Computed values

Formula; Space group; Case; Method; Remark; Volume [Å³/atom]; measured
MnCo; P-6m2, hexagonal; -; r2SCAN; -; 10.1; -
potassium tetrafluoroargentate(II); Cmmm, orthorhombic; -; SevenNet-0 (machine-learned potential); -; 19.4; K2AgF4 (Cmce): volume 17.95 Å³/atom (200 K, diffraction)
Sc6AlN7; Immm, orthorhombic; -; PBE; -; 11.1; -
BZrN2Cl; I-4m2, tetragonal; -; LDA; -; 13.2; -
manganese(II) chloride; Fm-3m, cubic; -; LDA; not the ground state; 19.5; -
LaLuAl2O6; P-3m1; +2.25% biaxial strain in the (11-20) plane; MACE-MPA-0 (machine-learned potential); -; 12.7; -
LiNi2S4; Fd-3m; -; MACE-MPA-0 (machine-learned potential); -; 16.2; -
Pb2AlNbO6; P4/mmm, tetragonal; uniaxially strained by +3% along [110]; PBE; -; 12.7; -
FePt2; P-3m1, trigonal; -; PBE; -; 14.7; -
defect chalcopyrite zinc thiogallate; I-4, tetragonal; +1% equibiaxial strain in (001); PET-OMAD-S+D3(BJ) (machine-learned potential); -; 19.8; -
Gd6Ir6As17; I-43m; -; PBE+U; -; 21.0; -
TiGeSi; Fdd2, orthorhombic; at a pressure of 4.5 GPa; PET-OMAD-S (machine-learned potential); -; 14.1; -
Ti2AlN4; Fd-3m, cubic; at a pressure of 9 GPa; PET-OMat-S (machine-learned potential); -; 10.3; -
wurtzite beryllium selenide; P63mc, hexagonal; -; GFN1-xTB (tight binding); -; 17.0; -
AsNbO4; Cmmm, orthorhombic; -; PBEsol; -; 11.9; -
rock-salt GaTe; Fm-3m; -; r2SCAN; -; 25.2; GaTe (C2/m): volume 29.94 Å³/atom (diffraction)